As measured, La2Hf2O7 (pyrochlore, Fd-3m) has an optical gap of 5.55 eV (film, indirect, annealed at 950 C, transmittance Tauc plot). Within DFT (r2SCAN), pyrochlore La<sub>2</sub>Hf<sub>2</sub>O<sub>7</sub> is found to have a theoretical band gap E<sub>g</sub> of 4.92 eV. CrSi (space group P6<sub>3</sub>/mmc, hexagonal) (NM calculation) was studied in DFT (r2SCAN), where its density of electronic states g(E) within roughly 0.4 eV on either side of the Fermi level equals 0.988 states/eV per atom. LaAgSTe (space group P2<sub>1</sub>/c, monoclinic) was studied in MACE-MPA-0 (machine-learned potential), where its incompressibility equals 54 GPa. InGa<sub>5</sub>Al<sub>2</sub>N<sub>8</sub> (space group I-4m2, tetragonal) (biaxially strained by +0.5% in the (001) plane) was studied in GLLB-SC, where its directionally averaged hole effective mass (harmonic mean) equals 0.543 m_e. trigonal YLuAl2O6 (space group P-3m1, #164) (ε_biax = +0.8% in the (0001) plane) was studied in DFT (PBE), where its a-axis lattice constant equals 3.457 Å, its unit-cell parameter c equals 11.39 Å, its density ρ equals 5.829 g/cc, its mean nearest-neighbour (NN) spacing equals 1.941 Å, its shortest Lu–neighbor distance in the first coordination shell equals 2.229 Å and its longest Lu bond length in the first coordination shell equals 2.229 Å. Ga<sub>2</sub>PAs (space group Pmn2<sub>1</sub>, orthorhombic) was studied in DFT (LDA), where its formation energy from the elements equals -0.34 eV per atom. BaSrZr<sub>2</sub>O<sub>6</sub> (space group Amm2, orthorhombic) ([001] axis strained uniaxially by -1.2%) was studied in DFT (PBEsol), where its strain energy per atom equals 1.253 meV atom⁻¹ and its σ (uniaxial, tension positive) equals -2.392 GPa. Within CHGNet 0.3.0+D3(BJ) (machine-learned potential), CdI2-type HfSe<sub>2</sub> (+3% biaxial (0001) strain at constant perpendicular cell length) (remark: without LO-TO splitting) is found to have a highest phonon wavenumber at q = 0 (without LO–TO splitting) of 184 cm-1. In the lab, unstrained ZnS (P63mc) shows a volume of 19.81 Å³/atom (diffraction). wurtzite ZnS (space group P63mc) (+2% biaxial strain in the (0001) plane) was studied in SevenNet-0 (machine-learned potential), where its V/N equals 20.8 Å³ per atom. As measured, YNbO4 (C2/c) at ambient pressure has a volume of 12.22 Å³/atom (diffraction). tetragonal YNbO4 (space group I41/a) (at 5 GPa) was studied in DFT (r2SCAN), where its V/N equals 12.0 Å³ per atom. LiMg<sub>6</sub>InO<sub>8</sub> (space group P4/mmm, tetragonal) (biaxially strained by -0.75% in the (110) plane) was studied in DFT (PBE), where its strain perpendicular to the (110) plane equals 0.366 %. TaW (space group Cmmm, orthorhombic) was studied in DFT (LDA), where its V/N equals 16.1 Å³ per atom.